{"formula": "Mg3YTe4", "sg": "Cmmm", "xc": "PET-OMAD-S (machine-learned potential)", "remark": "without LO-TO splitting", "highest zone-center phonon frequency [cm-1]": 263}
{"formula": "FeGaO4", "sg": "P21/c", "xc": "MACE-MPA-0 (machine-learned potential)", "remark": "not the ground state; without LO-TO splitting", "highest zone-center phonon frequency [cm-1]": 535}
{"formula": "Sn2VReS8", "sg": "Imm2", "xc": "r2SCAN+D3(BJ)", "remark": "without LO-TO splitting", "highest zone-center phonon frequency [cm-1]": 425}
{"formula": "CS14", "sg": "R-3m", "case": "at 6 GPa", "xc": "LDA", "remark": "without LO-TO splitting", "highest zone-center phonon frequency [cm-1]": 1541}
{"formula": "Rh2AgCu3", "sg": "P4/mmm", "xc": "PBEsol", "remark": "without LO-TO splitting", "highest zone-center phonon frequency [cm-1]": 257}
{"formula": "FeMoO4", "sg": "Cmcm", "xc": "PET-OMat-S (machine-learned potential)", "remark": "without LO-TO splitting", "highest zone-center phonon frequency [cm-1]": 860, "measured": "FeMoO4 (C2/m): highest zone-centre phonon 926 cm⁻¹ (nanostructure, Raman)"}
{"formula": "CBrN", "sg": "I4mm", "case": "at 4 GPa", "xc": "r2SCAN+D3(BJ)", "remark": "without LO-TO splitting", "highest zone-center phonon frequency [cm-1]": 2253, "measured": "CBrN (Pmmn) at ambient pressure: highest zone-centre phonon 2190 cm⁻¹ (polycrystal, 78 K, Raman)"}
{"formula": "Yb2PdAuSb2", "sg": "P-4m2", "xc": "PBEsol", "remark": "without LO-TO splitting", "highest zone-center phonon frequency [cm-1]": 150}
{"formula": "Al2Si2O7", "sg": "P2_1/c", "xc": "PBEsol", "remark": "without LO-TO splitting", "highest zone-center phonon frequency [cm-1]": 1202}
{"formula": "La4PTe3", "sg": "Cmmm", "xc": "HSE06", "remark": "without LO-TO splitting", "highest zone-center phonon frequency [cm-1]": 257}
{"formula": "Ba2Zn7Sn", "sg": "P-4m2", "xc": "PET-OMat-S (machine-learned potential)", "remark": "without LO-TO splitting", "highest zone-center phonon frequency [cm-1]": 156}
{"formula": "LaScRh2Te2", "sg": "P-4m2", "xc": "PET-OMat-S (machine-learned potential)", "remark": "without LO-TO splitting", "highest zone-center phonon frequency [cm-1]": 207}
{"formula": "CsKVF2Br4", "sg": "I-4m2", "xc": "SevenNet-0 (machine-learned potential)", "remark": "without LO-TO splitting", "highest zone-center phonon frequency [cm-1]": 638}
{"formula": "Ni2Au2In5Bi", "sg": "P3m1", "xc": "SevenNet-l3i5 (machine-learned potential)", "remark": "doubtful: it relaxed to a cell whose proportions differ from the given one's by over 8%; without LO-TO splitting", "highest zone-center phonon frequency [cm-1]": 169}
{"formula": "Co3NiAl4", "sg": "P3m1", "xc": "rVV10", "remark": "without LO-TO splitting", "highest zone-center phonon frequency [cm-1]": 349}
{"formula": "ScWB2", "sg": "Amm2", "xc": "PET-OMat-S (machine-learned potential)", "remark": "without LO-TO splitting", "highest zone-center phonon frequency [cm-1]": 703}